Computed values

DFT-PBEsol predicts that Ba2SrB2O6 (R-3m) has a birefringence (extraordinary less ordinary index) of -0.151.
DFT (LDA) gives RbK2Bi (Fm-3m) a formation energy of -0.44 eV per atom.
r2SCAN+D3(BJ)-ATM gives Y2LaInO (#123) a density of states within about 0.2 eV of the Fermi level of 0.617 states/eV per atom.
DFT (LDA) predicts that NbIrNiZn (#119) has a density of states within about 0.2 eV of the Fermi level of 0.591 states/eV per atom and a mean Fermi velocity of 1.890 10⁵ m/s.
DFT-HSE06 gives MgZnO2 (#123) (under uniaxial strain of +0.5% in the [110] direction) a calculated smallest direct gap of 4.639 eV. As measured, MgZnO2 (alloy, P63mc) has a band gap of 4.5 eV (film).
optB88-vdW predicts that Ba2IrAgC (#123) (remark: doubtful: it includes the strain energy of another functional's geometry) has a formation energy of -0.29 eV per atom.
r2SCAN0 predicts that Al2O3 (#194) (keeping the Ga2O3 lattice) has a calculated band gap of 6.25 eV. As measured, unstrained Al2O3 (α, R-3c) has a band gap of 8.7 eV (single crystal).
rVV10 gives W4SeTe7 (#8) (under uniaxial strain of +1.6% in the [001] direction) a lowest optical phonon at the zone centre (negative if imaginary) of 20.35 cm⁻¹.
DFT-r2SCAN gives BeZn3Te4 (#215) (+1.5% equibiaxial strain in (001)) an energy relative to the unstrained cell of 2.826 meV/atom and a mean in-plane stress, positive in tension of 1.096 GPa.
DFT (LDA) predicts that ZrPd3B (Pm-3m) has a density of states within about 0.2 eV of the Fermi level of 0.933 states/eV per atom, an elastic constant C11 of 320.4 GPa, an elastic constant C12 of 146.0 GPa and an elastic constant C44 of -15.49 GPa.
DFT-PBEsol predicts that AlGa2 (#227) has a formation energy of 0.17 eV per atom.
SevenNet-0 (machine-learned potential) gives HfPdAgAl (#216) (at 5 GPa) (remark: without LO-TO splitting) a highest zone-center phonon frequency of 243 cm⁻¹.
DFT-r2SCAN gives CaCuF6 (R-3) (-1.6% biaxial strain in the (0001) plane) a lowest optical phonon at the zone centre (negative if imaginary) of -339.6 cm⁻¹.
DFT (LDA) predicts that tetragonal perovskite SrRuO3 (#140) has a density of states within about 0.2 eV of the Fermi level of 0.709 states/eV per atom, a spin polarisation near the Fermi level of -9.61 % and a largest spin moment on one atom of 0.772 μB. In experiments on SrRuO3 (Pnma), the ordered moment is 1.4 μB (for Ru, at a low temperature, by neutron diffraction, on a powder).
WC gives ZrTi3Au4 (P4mm) a density of states within about 0.2 eV of the Fermi level of 0.556 states/eV per atom.
HSEsol predicts that GdIr2Si2 (I4/mmm) (+2% biaxial strain in the (001) plane, other dimensions held) has a calculated band gap of 0.00 eV.